formula; space group; system; method; result; measured
cubic barium zirconate; No. 221; started as Amm2; PBEsol; static dielectric constant ε0 74.6; static permittivity = 43 (perovskite, 298 K)
Ni8GeSi7; No. 146; -; SevenNet-l3i5 (machine-learned potential); bulk modulus K 173 GPa; -
CsCl-type osmium monosilicide; -; -; MACE-MPA-0 (machine-learned potential); average volume per atom 12.8 A^3/atom; OsSi (P213): volume = 13.22 Å³/atom (diffraction)
Al2PAs; No. 115; -; HSE06@PBE; theoretical direct band gap 2.173 eV; -